PbTe (lead(II) telluride) (space group P6$_3$/mmc), uniaxial strain ∥ [11$\bar{2}$0]: +0.8% / DFT (PBEsol) / volume: 34.1 Å³/atom; vs measured: unstrained PbTe (Fm-3m): volume = 33.90 Å³/atom (diffraction)
YIn$_3$O$_6$ (space group R3) / DFT (r2SCAN) / volume: 13.2 Å³/atom
ZnIn$_3$AsTe$_4$ (space group P1) / DFT (r2SCAN) / volume: 33.0 Å³/atom
ordered Zn$_{0.5}$Mg$_{0.5}$ (space group R$\bar{3}$m) / MACE-MPA-0 (machine-learned potential) / volume: 19.1 Å³/atom
TiPt$_6$Pd (space group P4/mmm), under 15 GPa / r2SCAN+SOC / volume: 14.3 Å³/atom
CdHgZnSe$_3$ (space group Cc) / Stillinger-Weber (force field) / volume: 26.1 Å³/atom
Zr4Mo4Al3Ga (space group Amm2) / SOGGA11 / volume: 18.3 Å³/atom
ordered HgS$_{0.2}$Se$_{0.8}$ (space group I$\bar{4}$m2) / DFT (r2SCAN) / volume: 28.8 Å³/atom